First-principles data

TaSn2S4Se2 [C2/m], neutral Ta-on-Sn antisite, 27-atom cell, from the pure elements | r2SCAN+D3(BJ) | formation energy -1.57 eV
Tl3FeCl5 [Fmmm] | r2SCAN | largest spin moment on one atom 3.487 μB
Y2PTe [P63/mmc], Ta-on-Y substitution (Ta_Y), on 1 of 16 sublattice sites | AM05 | density of states within about 0.4 eV of the Fermi level 0.375 states/eV per atom
SrPdGe3 [I4mm], neutral Xe at an interstitial site (Xe_i), vs. pure elements, 25 atoms/cell | PBEsol | formation energy 7.10 eV
ScAg8 [I4/mmm] | HSE06 | density of states within about 0.4 eV of the Fermi level 0.393 states/eV per atom
FePt3Ni2 [Cmmm], neutral Ni monovacancy (V_Ni) (site 2 of 3), vs. pure elements, 36 atoms/cell | PBEsol | formation energy 1.46 eV
lead carbodiimide [Pnma], ultrathin sheet, layer number N = 1 | LDA | ionization potential 4.51 eV
CdZn2O3 [Cc] | BEEF-vdW (remark: doubtful: it includes the strain energy of another functional's geometry) | formation energy -1.32 eV/atom
MnPd4CuNi3 [Fmm2] | PBEsol | volume 12.7 Å³/atom
Ti2MnIr2NiAl2 [P-4m2], Pt-on-Ir substitution (Pt_Ir) (site 1 of 2), on 1 of 8 sublattice sites | PBEsol | substitution energy 0.01 eV
HfW3Mo4N8 [Pm], Se substituting for N (site 2 of 8), 1 in 16 | PBEsol | substitution energy 4.08 eV
ZrAuCu, (100) film, about 8 Å thick | PBEsol | density of states within about 0.2 eV of the Fermi level 0.757 states/eV per atom
Zn6S2SeTe3 [Cm], neutral Se-on-Te antisite (site 2 of 3), 36-atom cell | r2SCAN | mean outward shift of the defect site's first shell of neighbours -0.131 Å | largest shift of a host atom 0.156 Å
(0001) Mn3Ni surface [P63/mmc], 5.9 Å thick film | LDA (remark: doubtful) | density of states within about 0.2 eV of the Fermi level 1.508 states/eV per atom | spin polarisation near the Fermi level 5.79 % | largest spin moment on one atom 2.290 μB
TiV3C2Ge2 [P3m1], neutral vanadium monovacancy (v_V) (site 3 of 3), vs. pure elements, 32 atoms/cell | vdW-DF3-opt1 (remark: doubtful: it includes the strain energy of another functional's geometry) | formation energy 3.36 eV
Zr3SiN [Cmcm] | r2SCAN | density of states within about 0.4 eV of the Fermi level 0.448 states/eV per atom
SrZn2AlSi [C2] | SevenNet-l3i5 (machine-learned potential) | volume 20.0 Å³/atom
Sc4SiPS2 [I-4m2], (100) surface, 13.1 Å film | PBEsol | density of states within about 0.2 eV of the Fermi level 0.254 states/eV per atom
YScSe2 [P4/mmm], Cl substituting for Se (next to 2 Sc and 4 Y), 1 in 16 | PBEsol | density of states within about 0.4 eV of the Fermi level 0.610 states/eV per atom
ordered BaMg0.5Cd0.5 [P4/mmm] | PET-OMat-S (machine-learned potential) | shear modulus (Hill average) 11.34 GPa | Young's modulus (Hill average) 27.62 GPa | highest zone-centre vibration of the computed cell 151.3 cm⁻¹ | energy of mixing from BaMg and BaCd in the Pmma structure 7.226 meV/atom | Poisson's ratio (Hill average) 0.218 | longitudinal speed of sound in a polycrystal 2.726 km/s
Nb2WSi2 [P4/mbm] | SevenNet-0 (machine-learned potential) | bulk modulus 185 GPa
K2TiNbO6 [P4mm] | r2SCAN | lattice constant a 3.960 Å | lattice constant c 8.045 Å
KNaGe2As2 [P3m1], (11-20) surface, 3.8 Å film | LAK | electron affinity 2.21 eV
SnO2 [Pnma], (001) surface, 5.6 Å film | HSE06 | calculated smallest direct gap 3.119 eV [lab value: bulk SnO2 (P42/mnm): band gap = 3.6 eV (300 K, optical)]
V3W2Al [P4/mmm], neutral vanadium-on-Al antisite defect, vs. pure elements, 24 atoms/cell | HSE06 (remark: doubtful: it includes the strain energy of another functional's geometry) | formation energy 0.65 eV
InGaPAs [P-4m2], neutral P-on-As antisite defect (P_As), vs. pure elements, 32 atoms/cell | PBEsol+D3(BJ) (remark: doubtful: it includes the strain energy of another functional's geometry) | formation energy -0.04 eV
(100) MnCo4 surface [I4/m], 8.2 Å thick film | r2SCAN | magnetic moment 2.27 μB/atom
PbCd2Se3 [C2/c], (010) surface, 6.2 Å film | TM | ionization potential 4.54 eV
(110) antifluorite dimagnesium germanide surface, 9.0 Å thick film | HSE06 | ionization potential 4.02 eV
PdFeOTe [P4/nmm] | PBEsol | bulk modulus 113 GPa
PdCu3 [P63/mmc] | PBEsol | formation energy -0.08 eV/atom
Y2Au2In [P4/mbm], neutral Y self-interstitial (Y_i), simulation box of 30 atoms | GAM | density of states within about 0.4 eV of the Fermi level 0.640 states/eV per atom